DFT results

Hg8SSeTe6 (#25) was studied in r2SCAN, where its ΔE_f equals -0.19 eV per atom.
ordered Ga0.25Al0.75N (#8) was studied in PBEsol, where its cell volume per atom equals 10.7 Å³ per atom.
Within HSE06@PBE, Pb5S4Te (I4/m) is found to have a theoretical E_g^dir of 0.547 eV.
A Ni substitutional on Co (Ni_Co) in half-Heusler BiCoHf (substitution level 1/8) was studied in r2SCAN, where its cell length a equals 6.150 Å, its average bond length at the dopant site (8 nearest neighbors) equals 2.686 Å and its change in cell volume per atom equals 0.370 %.
When undoped LiBr (Fm-3m) is measured, the band gap is 7.6 eV. A neutral Li vacancy in LiBr (I4/mmm) (under +2% of biaxial strain in the (001) plane, 32-atom cell) was studied in PBEsol, where its theoretical largest gap near E_F equals 4.764 eV and its theoretical energy of the lowest unoccupied state relative to the highest occupied state equals 0.000 eV.
bcc Fe(110) surface (thickness t = 16.0 Å) was studied in PBE, where its net magnetic moment μ equals 2.30 μB per atom.
An atomically thin sheet of Bi4SSeTe4 (#12) (2-layer) was studied in LDA, where its electron affinity equals 4.63 eV.
Within PBE, the titanium niobium silicide TiNbSi4 (#22) is found to have a cell volume per atom of 14.5 Å³ per atom.
The (110) surface of chalcopyrite AgGaS2 (I-42d) (8.2 Å film) was studied in r2SCAN, where its mean nearest-neighbour (NN) spacing equals 2.297 Å, its slab thickness between the outermost nuclei equals 7.158 Å and its shortest interatomic distance equals 2.162 Å.
The (010) facet of titanium niobium boride TiNbB2 (#38) (thickness t = 4.9 Å) was studied in MACE-MPA-0 (machine-learned potential), where its surface energy γ equals 3.27 J/m2.
Within r2SCAN, the (11-20) surface of Zr2AlC MAX phase (P63/mmc) (6.6 Å film) is found to have an electron work function of 2.96 eV.
intermetallic Ru2RhNiAl4 (#166) was studied in PBEsol, where its electronic density of states near the Fermi level (within about 0.4 eV) equals 0.222 states/eV per atom.
the molybdenum ruthenium silicide MoRuSi (#216) was studied in PBEsol, where its cell volume per atom equals 15.8 Å³ per atom.
A neutral vacant Cd site (Va_Cd) in potassium cadmium antimonide KCdSb (#129) (24-atom host supercell, chemical potentials taken from the elemental phases) was studied in r2SCAN, where its formation energy equals 1.38 eV.
Within LDA, CoNiB2 (Amm2) (remark: doubtful: it includes the strain energy of another functional's geometry) is found to have a ΔE_f of -0.35 eV per atom.
A neutral vacant N site (Va_N) (site 2 of 2) in δ-MoN (#186) (32-atom host supercell) was studied in LDA, where its electronic density of states near the Fermi level (within about 0.4 eV) equals 0.417 states/eV per atom.
A (111) film of Al3Ag (about 9 Å thick, with Sn for the outermost Ag) was studied in PBEsol, where its mean nearest-neighbour (NN) spacing equals 2.838 Å, its geometric thickness (center to center of the outermost atoms) equals 8.765 Å and its substituent–host nearest-neighbor distance in the film equals 2.982 Å.
Within r2SCAN, a vanadium substitutional on Ti (site 2 of 2) in lanthanum titanium oxide La2Ti2O7 (#36) (substitution level 1/8) is found to have a cell length a of 3.907 Å, a unit-cell edge length b of 25.61 Å, a c-axis length of 5.565 Å, an average bond length at the dopant site (5 nearest neighbors) of 1.909 Å and a change in cell volume per atom of -0.240 %.
Ge(001) surface (H-passivated thin film, t = 5.8 Å) was studied in PBE, where its ionization potential (IP) equals 5.15 eV.
An atomically thin sheet of indium gallium sulfide In5GaS6 was studied in PBEsol, where its theoretical largest gap near E_F equals 1.939 eV and its theoretical energy of the lowest unoccupied state relative to the highest occupied state equals 1.939 eV.
In the lab, Si (Fd-3m) shows a work function of 4.85 eV (single crystal, (001) face, 2x1 reconstructed clean surface). The (001) surface of β-tin Si (I41/amd) (10.6 Å film) was studied in r2SCAN, where its electron work function equals 4.44 eV.
Within rev-vdW-DF2, Mo3NbS3Se2Te3 (#6) is found to have a ΔE_f of -0.65 eV per atom.
Hf3W3C5 (Cm) was studied in r2SCAN, where its electronic density of states near the Fermi level (within about 0.4 eV) equals 0.345 states/eV per atom.
Within LDA, the (11-20) facet of indium aluminum oxide InAlO3 (#160) (thickness t = 9.7 Å) is found to have an ionization potential (IP) of 6.00 eV.
Pt3Se4Te2 (#156) was studied in r2SCAN (remark: doubtful: it includes the strain energy of another functional's geometry), where its ΔE_f equals -0.40 eV per atom.
Within r2SCAN, the hafnium zirconium titanium oxide HfZr2TiO8 (#65) is found to have a cell length a of 6.757 Å, a unit-cell edge length b of 6.790 Å, a c-axis length of 6.352 Å, a density of 6.118 g/cm^3, a mean nearest-neighbour (NN) spacing of 2.022 Å and a shortest interatomic distance of 1.989 Å.
The (111) surface of Fe3Ge (Pm-3m) (10.5 Å film) was studied in r2SCAN, where its electron work function equals 4.70 eV.
Within PBE, NbMo (Cmmm) is found to have an electronic density of states near the Fermi level (within about 0.2 eV) of 0.633 states/eV per atom and a mean magnitude of the group velocity on the Fermi surface of 7.431 10⁵ m/s.
Within PBE, a (100) film of VO2 (about 9 Å thick, with Se for the outermost O) is found to have a mean nearest-neighbour (NN) spacing of 1.948 Å, a geometric thickness (center to center of the outermost atoms) of 10.40 Å and a substituent–host nearest-neighbor distance in the film of 2.442 Å.
The (11-20) surface of HfSiC2 (R3m) (6.6 Å film) was studied in PBE, where its electron affinity equals 2.97 eV.
Within PBE+D3(BJ), an atomically thin sheet of Bi2Sb2Se3S3 (#8) (2-layer) is found to have a mean nearest-neighbour (NN) spacing of 2.794 Å, a geometric thickness (center to center of the outermost atoms) of 16.12 Å and a mean interlayer d-spacing of 9.312 Å.
Within r2SCAN, intermetallic TiCu6Al (#25) is found to have an electronic density of states near the Fermi level (within about 0.4 eV) of 0.429 states/eV per atom.